Compound, Symmetry, System, Theory, Remark, Result, experimental value
Ca3LaSi8, "P-4m2, No. 115", -, revPBE, -, density of states within about 0.4 eV of the Fermi level 0.298 states/eV per atom, -
CaPbB4C4, "I422, No. 97", -, r2SCAN meta-GGA, doubtful: it includes the strain energy of another functional's geometry, formation energy -0.07 eV per atom, -
Sb3Ga3P2As4, "Cm, No. 8", -, r2SCAN meta-GGA, doubtful: it includes the strain energy of another functional's geometry, formation energy -0.11 eV per atom, -
W4Se7Te, "P3m1, No. 156", "neutral point defect Te_i, vs. pure elements, 36 atoms/cell", PET-OMat-S+D3(BJ) (machine-learned potential), -, formation energy 2.92 eV, -
W2CO, "P3m1, No. 156", "(11-20)-oriented surface, 4.4 Å thin film", DFT (PBE), -, calculated band gap 0.00 eV, -
CsNa2, "P6_3/mmc, No. 194", -, DFT-LDA, -, density of states within about 0.4 eV of the Fermi level 0.618 states/eV per atom, -
Bi2Se, "P-3m1, No. 164", "neutral point defect V_Bi (site 2 of 4), Se-rich limit, 36-atom supercell", r2SCAN meta-GGA, -, formation energy 1.10 eV, -
Al4SeS3, "P3m1, No. 156", "point defect As_Se, 1/4 substitution", DFT-LDA, doubtful: it includes the strain energy of another functional's geometry, substitution energy 2.17 eV, -
MgCl2, Pna21, -, r2SCAN meta-GGA, -, density 1.866 g/cm³; mean distance to the nearest neighbour 2.338 Å; lattice constant a 6.664 Å; lattice constant b 8.115 Å; lattice constant c 6.268 Å; mean distance from Mg to its 4 nearest neighbours 2.343 Å, MgCl2 (R-3m): density 2.4 g/cm³
copper, -, -, DFT (PBEsol), doubtful, density 9.298 g/cm³, density 8.92 g/cm³ (annealed)
antiperovskite Ca3NBi, Pm-3m, -, DFT (PBEsol), -, lattice constant a 4.853 Å; density 4.988 g/cm³; mean distance to the nearest neighbour 2.627 Å; mean distance from Bi to its 12 nearest neighbours 3.431 Å, a = 4.888 Å (powder X-ray diffraction)
Nb2GeS, "Imm2, No. 44", "(010)-oriented surface, 6.9 Å thin film", DFT (PBE), -, density of states within about 0.2 eV of the Fermi level 0.469 states/eV per atom, -
Rb2NaCoF6, Fm-3m, -, r2SCAN meta-GGA, -, lattice constant a 8.377 Å; density 4.145 g/cm³; mean distance to the nearest neighbour 2.166 Å; shortest distance between two atoms 1.923 Å, "a = 8.42 Å (powder, X-ray diffraction)"
SnSiO4, P21, "N substituting for O (site 7 of 8), 1 in 16", MACE-MPA-0 (machine-learned potential), doubtful: it relaxed to a cell whose proportions differ from the given one's by over 8%, substitution energy 4.43 eV, -
fluorite-type cobalt disilicide, -, "(111)-oriented surface, 9.3 Å thin film", r2SCAN meta-GGA, -, work function 5.34 eV, CoSi2 (Fm-3m): work function 4.55 eV (polycrystal)
cubic aluminum nitride, "F-43m, No. 216", "(110)-oriented surface, 15.6 Å thin film", DFT-LDA, -, electron affinity 3.25 eV, "AlN (phase not stated): electron affinity 1.9 eV (clean surface, approximate)"
stage-1 LiC6, -, "(10-10)-oriented surface, 11.2 Å thin film", rSCAN, -, density of states within about 0.2 eV of the Fermi level 0.262 states/eV per atom, -
cobalt, "Fm-3m, No. 225", "(111)-oriented surface, 12.2 Å thin film", WC, doubtful: it includes the strain energy of another functional's geometry, surface energy 2.42 J/m², "Co (Fm-3m): mean surface energy 2.282 J/m² (high temperature, near melting point)"
Sn2Si3C4Ge, "P3m1, No. 156", -, PET-OMAD-S (machine-learned potential), -, formation energy 0.44 eV per atom, -
Si2CN4, "Aea2, No. 41", "(100)-oriented surface, 8.3 Å thin film", PBE0@PBE, -, calculated band gap 5.76 eV, -
HfTaNbC3, "P3m1, No. 156", "(11-20)-oriented surface, 9.5 Å thin film", r2SCAN meta-GGA, -, density of states within about 0.2 eV of the Fermi level 0.319 states/eV per atom, -
HfZrTiN3, "C2, No. 5", "point defect S_N (site 3 of 3), 1/15 substitution", WC, doubtful: it includes the strain energy of another functional's geometry, substitution energy 2.46 eV, -
HfZrSe2Te2, "P2/m, No. 10", -, MS2, -, density of states within about 0.4 eV of the Fermi level 0.218 states/eV per atom, -
NbWSe4, P-6m2, "P substituting for Se (next to 3 W), 25% P", rVV10, doubtful, density of states within about 0.4 eV of the Fermi level 0.667 states/eV per atom, -
Sn2GeS2Se4, -, "neutral point defect V_S (next to 2 Ge and 1 Sn) in a sheet, supercell size: 27 atoms", HSE06 hybrid DFT, doubtful, ionization energy 5.70 eV, -
rutile-type osmium dioxide, -, "(100)-oriented surface, 8.9 Å thin film", r2SCAN+rVV10, -, density of states within about 0.2 eV of the Fermi level 0.422 states/eV per atom, -
Hg4TeS3, P-43m, "neutral Hg vacancy, 32-atom cell, from the pure elements", LAK, doubtful: it includes the strain energy of another functional's geometry, formation energy 0.93 eV, -
wurtzite InP, P63mc, -, PET-OMAD-S (machine-learned potential), -, formation energy -0.20 eV per atom, InP (F-43m): formation enthalpy -88.7 kJ/mol (298 K)
B2NP, -, "(11-20)-oriented slab, ≈7-Å-thick layer with the outermost P substituted by As, indices in the ordered crystal's lattice basis", DFT (PBEsol), -, mean distance to the nearest neighbour 1.636 Å; height between the outermost atoms 6.941 Å; distance from a replaced site to the nearest atom of the rest of the film 2.007 Å, -
MgCd3S4, "R3m, No. 160", -, DFT (PBE), -, calculated widest gap near the Fermi level 1.430 eV; calculated gap between filled and empty levels 1.430 eV, -
Ga3AlP2As2, "Cm, No. 8", -, HSE06@PBE, -, calculated smallest direct gap 2.085 eV, -
beta-tin Si, I41/amd, "(001) surface, 9.8 Å film", r2SCAN meta-GGA, -, calculated band gap 0.00 eV, bulk Si (Fd-3m): band gap 1.11 eV (300 K)